When Si8Se3S (space group Cm) is calculated with r²SCAN+rVV10, the K0 is 40 GPa. When the (11-20) surface of Sc3Zn2Ga (space group P-3m1) (4.7 Å film) is calculated with BEEF-vdW, the electron work function is 3.80 eV. We ran HSE06 hybrid DFT on a (11-20) slab of AcScTeO6 (space group P312) (thickness t = 5.4 Å) and found that its conduction band minimum below the vacuum level is 3.55 eV. We ran r2SCAN meta-GGA on Co-site In (InCo) in Mn2CoAl (space group F-43m) (on 1 of 8 sublattice sites) (remark: doubtful) and found that its ΔE_sub is 0.95 eV. We ran HSE06 hybrid DFT on AgSbSe3 (space group C2/m) and found that its N(E) within ~0.2 eV of EF is 0.454 states/eV per atom. We ran r2SCAN meta-GGA on Cr-site In (InCr) in CrWN2 (space group Cm) (on 1 of 8 sublattice sites) (remark: doubtful: it includes the strain energy of another functional's geometry) and found that its ΔE_sub is 3.34 eV. When HfTiNi2Si2 (space group Amm2) is calculated with DFT (PBEsol), the cell volume per atom is 14.2 A^3/atom. When a (110) slab of half-Heusler ScNiSb (thickness t = 12.8 Å) is calculated with HSE06 hybrid DFT, the calculated Eg is 0.47 eV. In experiments on bulk ScNiSb (F-43m), the band gap is 0.38 eV (Arrhenius fit of resistivity). We ran DFT-LDA on a sheet of Hf2TiS5Se and found that its conduction band minimum below the vacuum level is 5.73 eV. We ran HSE06 hybrid DFT on a (010) slab of Sn5BiSe6 (space group C2/m) (thickness t = 18.6 Å) (remark: doubtful: it includes the strain energy of another functional's geometry) and found that its E_surf is 0.22 J/m². We ran r²SCAN+SOC on TaMo2 (space group Fd-3m) and found that its N(E) within ~0.4 eV of EF is 0.863 states/eV per atom. When a neutral Zn vacancy (site 3 of 5) in La2Zn7Ga (space group P-4m2) (30-atom cell, from the pure elements) is calculated with DFT (PBEsol), the ΔEf is 0.99 eV. We ran DFT (PBEsol) on Ta-site Ir (IrTa) in barium aluminum tantalate (space group Fm-3m) (on 1 of 4 sublattice sites) and found that its net μ_spin per cell is 2 Bohr magnetons. We ran r2SCAN meta-GGA on P-site Co (CoP) (site 1 of 5) in beryllium diphosphide (space group C2/c) (on 1 of 48 sublattice sites) and found that its cell parameter a is 10.04 Å, its lattice constant b is 10.02 Å, its cell parameter along the c axis is 7.916 Å, its ⟨d⟩ from the doped site to its 4 NNs is 2.166 Å and its atomic volume change ΔΩ/Ω0 is -0.332 %. When the neutral Hg vacancy (VHg) (site 2 of 2) in Hg2Zn4S5Se (space group P3m1) (supercell of 36 atoms) is calculated with DFT (PBEsol) (remark: doubtful: the moment doesn't fit the electron count, so bands are partly filled on this k-mesh), the net μ_spin per cell is 0.715 Bohr magnetons and the largest on-site spin moment is 0.100 Bohr magnetons. When neutral H in an interstitial position (H_i) in ZrTa2NbN4 (space group P-6m2) (supercell of 32 atoms) is calculated with HISS, the N(E) within ~0.4 eV of EF is 0.169 states/eV per atom. When Y2Au3Si (space group Pmm2) is calculated with r2SCAN meta-GGA, the cell volume per atom is 20.9 A^3/atom. We ran mBEEF on Ba4Li3AgHf2S10 (space group P1) (remark: doubtful: it includes the strain energy of another functional's geometry) and found that its formation enthalpy is -1.85 eV atom⁻¹. When ZrTa2MoS8 (space group Pmm2) is calculated with PBEsol+DMFT, the max. long-lived d moment (PM state) is 0.172 Bohr magnetons, the max. d-shell μ_inst is 1.763 Bohr magnetons and the QP mass enhancement is 1.023. We ran optB88-vdW on Sb-site Te (TeSb) in LaGaSbBi (space group C2221) (10% Te doping) and found that its calculated HOMO-LUMO energy gap ΔEHL is 0.000 eV. We ran r²SCAN+D3(BJ)-ATM on a (11-20) slab of In2AlN3 (space group P-3m1) (thickness t = 9.4 Å) and found that its electron work function is 4.65 eV. We ran DFT (PBEsol) on Ba substituting for La in La2Pt6PdB (space group R-3m) (1 in 8) and found that its ΔE_sub is 1.26 eV. We ran r2SCAN meta-GGA on fcc neptunium dihydride (remark: not the ground state) and found that its N(E) within ~0.2 eV of EF is 0.985 states/eV per atom, its average vF is 1.664 10⁵ m/s, its spin polarization around the Fermi energy is 66.68 % and its largest on-site spin moment is 3.017 Bohr magnetons. We ran HSE06 hybrid DFT on neutral Au on the Cd site (AuCd) in RbAuCdS2 (space group Pcca) (supercell of 40 atoms) and found that its average displacement of first-nearest-neighbor atoms away from the defect site is 0.009 Å and its displacement d_max of the most displaced host atom is 0.276 Å.